PBE+D3(BJ) predicts that HfSSe [P3m1, trigonal] ((0001) plane strained biaxially by -1.5%) (remark: without LO-TO splitting) has an ω_max(Γ) of 314 cm^-1.
PET-OMat-S (machine-learned potential) gives La2RuFeSi2 [P-4m2] (remark: without LO-TO splitting) an ω_max(Γ) of 389 cm^-1.
PBE gives a 2D form of NbSe2 (strained +3.6% along both in-plane axes) (remark: without LO-TO splitting) an ω_max(Γ) of 257 cm^-1.
SevenNet-l3i5 (machine-learned potential) predicts that La2ScRuO6 [P4/mmm] (remark: without LO-TO splitting) has an ω_max(Γ) of 758 cm^-1.
MACE-MPA-0 (machine-learned potential) predicts that ordered MgSe0.2Te0.8 [R3m, rhombohedral] (remark: without LO-TO splitting) has an ω_max(Γ) of 276 cm^-1.
PET-MAD-S 1.6 (machine-learned potential) predicts that CsSbI4 [Cmmm, orthorhombic] (remark: without LO-TO splitting) has an ω_max(Γ) of 143 cm^-1.
MACE-MPA-0 (machine-learned potential) gives ordered CoGa0.6Al0.4 [R-3m, rhombohedral] (remark: without LO-TO splitting) an ω_max(Γ) of 313 cm^-1.
MACE-MPA-0 (machine-learned potential) gives ScLuTa2O8 [P2, monoclinic] (remark: without LO-TO splitting) an ω_max(Γ) of 796 cm^-1.
PET-OMat-S (machine-learned potential) gives PbSiC2 [P3m1, trigonal] ((10-10) plane strained biaxially by -0.5%) (remark: without LO-TO splitting) an ω_max(Γ) of 780 cm^-1.
PET-OMat-S (machine-learned potential) predicts that a 2D form of InScSTe2 (strained +2% along both in-plane axes) (remark: without LO-TO splitting) has an ω_max(Γ) of 250 cm^-1.
PBE+D3(BJ) gives YLuCl6 [C2, monoclinic] (-0.5% [100] uniaxial strain) (remark: without LO-TO splitting) an ω_max(Γ) of 262 cm^-1.
In the lab, unstrained BN (hexagonal, AA' stacking, P63/mmc) shows a highest zone-centre phonon of 1366 cm⁻¹ (Raman spectroscopy). GFN1-xTB (tight binding) predicts that BN [Fmm2] (+1.2% uniaxial strain along [100]) (remark: without LO-TO splitting) has an ω_max(Γ) of 1239 cm^-1.